Calculated properties

ordered Sn0.5Si0.5O2 in P2_1/c, (001) biaxial strain, ε = -2.4% by GLLB-SC -> CBM effective mass 0.37 m0
ordered In0.5Ga0.5O, 2D slab by PBE0@PBE (remark: doubtful) -> ionization potential (IP) 8.3 eV
wurtzite InAs, +0.75% shear, axes [1-100] and [11-20] by PET-MAD-S 1.6 (machine-learned potential) (remark: without LO-TO splitting) -> highest Γ-point phonon frequency 211 cm⁻¹ [observed: InAs (P63mc): highest zone-centre phonon 217.2 cm⁻¹ (nanostructure, 78 K, Raman scattering)]
MoTi4CN4 in Imm2 by GGA-PBE -> mean atomic volume 10 Å³/atom
NiCo5Ti4 in P4/mmm by GGA-PBE -> near-Fermi-level density of states (DOS, window half-width ≈ 0.2 eV) 1.149 states/eV per atom, spin polarization P close to the Fermi level -19.52 %, largest local spin magnetic moment μ_spin 0.523 μ_B
HgLiH2 in P4/mmm, at p = 10 GPa by PET-MAD-S 1.6 (machine-learned potential) -> mean atomic volume 10 Å³/atom
B2 NiAl in Pm-3m by AM05 -> mean atomic volume 12 Å³/atom [observed: volume 11.96 Å³/atom (diffraction)]
ordered Zr0.5Hf0.5O2 in I-4m2, lattice fixed to that of ZrTiO4 by RPBE -> calculated energy gap 4.3 eV
LuLa3O6 in Cm by MACE-MPA-0 (machine-learned potential) (remark: without LO-TO splitting) -> highest Γ-point phonon frequency 514 cm⁻¹
ordered PbS0.5Se0.5 in R-3m, (0001) biaxial strain, ε = +0.75% by PET-MAD-S 1.6 (machine-learned potential) -> lowest zone-centre optic mode frequency (negative when imaginary) 45.12 cm⁻¹
InTiP2 in P4/mmm by rVV10 -> Debye temperature from elastic constants 391.1 K
SnGeBi2Te5 in P1, P1-ordered, unlike-pair fraction 44% by GGA-PBE -> E_form -0.2 eV per atom
ordered Sc0.8Al0.2N in C2/m by GGA-PBEsol -> E_form -1.9 eV per atom
NaCl-type WN by r²SCAN+SOC -> near-Fermi-level density of states (DOS, window half-width ≈ 0.2 eV) 0.664 states/eV per atom, energy per atom referenced to the WC-type structure 460.5 meV/atom
TiZr2HfSi4 in Pm, +1% [001] uniaxial strain by GGA-PBE -> a-axis lattice constant 6.876 Å, cell length b 3.756 Å, unit cell dimension c 10.55 Å, mass per unit volume 6.350 g/cm^3, average nearest-neighbor distance 2.578 Å, minimum distance from Hf to its nearest neighbors 2.681 Å
CdMgSSe in P3m1 by GGA-PBE -> polycrystalline shear modulus in the Voigt-Reuss-Hill approximation 16.49 GPa, polycrystalline Young's modulus (Hill) 44.43 GPa, second-order elastic constant C11 72.23 GPa, second-order elastic constant C12 39.98 GPa, second-order elastic constant C13 33.47 GPa
ZrAlCN in P4/mmm, (001) biaxial strain, ε = +1.5% by r²SCAN -> near-Fermi-level density of states (DOS, window half-width ≈ 0.2 eV) 0.227 states/eV per atom, strain-induced change in total energy 7.713 meV/atom, average of the two in-plane principal stresses (tension taken as positive) 7.125 GPa
Ga3Ti2Hf3 in P6_3/mcm, (0001) biaxial strain, ε = +0.8% by GGA-PBEsol -> magnetic moment 0.1 μ_B/atom
A15 GaV3 by SevenNet-l3i5 (machine-learned potential) -> mean atomic volume 14 Å³/atom
Al4Ni3 in Cm by MEAM (force field) (remark: doubtful: it relaxed to a cell whose proportions differ from the given one's by over 8%; without LO-TO splitting) -> highest Γ-point phonon frequency 397 cm⁻¹
MoNb in Cmmm by r²SCAN -> mean atomic volume 17 Å³/atom
ordered Sn0.1Si0.4Ge0.5 in I-4m2, (001) biaxial strain, ε = +1.5% by HSE -> calculated minimum direct band gap 0.764 eV
VS2, 2D slab, lattice fixed to that of MoS2 by GGA-PBEsol (remark: doubtful: the smearing may have much effect on the result) -> largest local spin magnetic moment μ_spin 0.833 μ_B
Cu2InAlO4 in Imm2, -1% biaxial strain in the (100) plane by GGA-PBEsol -> mean atomic volume 12 Å³/atom